Q: What does r²SCAN+rVV10 give for the gallium oxide GaO (space group Imm2, #44)?
A: The cell volume per atom is 15 Å³ per atom.

Q: What does G0W0 from r²SCAN, with spin-orbit coupling where it matters, averaged at 300 K, over all directions give for β-Li2TiO3 (space group C2/c)?
A: The mean G₀W₀ electron effective mass is 2.12 m₀.

In experiments on SnZnP2 (I-42d), the thermal conductivity is 4.2 W/(m K) (polycrystal, 300 K, flash thermal diffusivity).
Q: What does PBEsol give for ordered chalcopyrite SnZnP2 (temperature: 300)?
A: The κL along the c axis at 300 K from the phonon BTE with PBEsol is 39.93 W/m-K.

Task: estimate the HSE06, on the structure from r²SCAN+rVV10, of the electrons alone, at long wavelengths result for BaTe2O6 (space group Cmcm).
Answer: HSE06 birefringence 0.243 and HSE06 refractive index 2.000

Task: estimate the r²SCAN+rVV10 result for AlRbSiO4 (space group Pna2_1, #33).
Answer: bulk modulus B 51 GPa

Q: What does Boltzmann equation in r²SCAN, with O's mass set to 4 give for MgLa2GeO6 (space group R-3, #148) (temperature: 300, mass of: O, mass: 4.0)?
A: The average lattice thermal conductivity at 300 K (BTE, r2SCAN) with the atomic mass of one element changed is 6.74 W/m-K, the maximum directional κL at 300 K from the r2SCAN phonon Boltzmann transport equation with one element's mass modified is 7.94 W/m-K, the κ_lat along the lowest-conductivity axis (T = 300 K, BTE, r²SCAN, mass of one atomic species changed) is 6.14 W/m-K, the lattice thermal conductivity anisotropy κ_max/κ_min at 300 K with one element's mass changed (BTE, r2SCAN) is 1.29, the mean phonon thermal conductivity of the isotopically pure crystal at 300 K from the Boltzmann transport equation in r2SCAN, with the mass of one element altered is 6.82 W/m-K and the mean relative phonon linewidth at 300 K (BTE, r2SCAN, one element's mass changed) is 2.25 %.

Task: estimate the r²SCAN+rVV10 result for Mg2CdO3 (space group P-3m1).
Answer: electron effective mass for density of states calculations 0.33 m₀, hole density-of-states effective mass 6.56 m₀, minimum interband spacing to the next-higher band over near-edge electron states 3.98 eV, lightest principal electron mass 0.31 m₀, electron effective mass in the heaviest direction 0.35 m₀ and energy separation between the CBM and the opposite-spin conduction band edge 0.00 eV

Task: estimate the AMSET without the carriers' screening of phonons (r²SCAN's bands fitted to HSE06's, without spin-orbit coupling) result for SiTe2 (space group C2/c) (temperature: 600, bands: hse06, carriers: holes, doping: 19).
Answer: AMSET-predicted Seebeck coefficient α at nh = 10¹⁹ cm⁻³ and T = 600 K 433 μV K⁻¹, peak thermoelectric power factor (PF) for holes calculated with AMSET at 600 K 7.7 μW/(cm K²), AMSET best-axis power factor S²σ at optimal hole doping at 600 K 8.8 μW/(cm K²), thermoelectric power factor (PF) anisotropy ratio, best/worst axis, with hole doping optimized for the best axis (AMSET, T = 600 K) 1.6 and ZT_max (p-type, T = 600 K, κph assumed) 0.40

Q: What does r2SCAN give for the (210) surface of Ca3SnTe4 (space group P4/mmm)?
A: The surface energy σ is 0.4 J/m^2.

Task: estimate the r2SCAN result for the sodium gadolinium titanium oxide NaGdTi2O6 (space group Pmn2_1, #31).
Answer: ρ 5.55 g/cc, decomposition energy ΔEd (compound minus competing phases) 26 meV/atom and cohesive energy 6.44 eV/atom

Experiment gives BaCrO4 (Pnma) a formation enthalpy of -1428 kJ/mol (298 K).
Q: What does r²SCAN+U give for the barium chromium oxide BaCrO4 (space group Pnma, #62) (no spin)?
A: The ΔEf is -2.5 eV/atom.

Task: estimate the HSE06 result for the strontium cerium oxide Sr6CeO8 (space group Fm-3m, #225).
Answer: ΔEf -2.9 eV/atom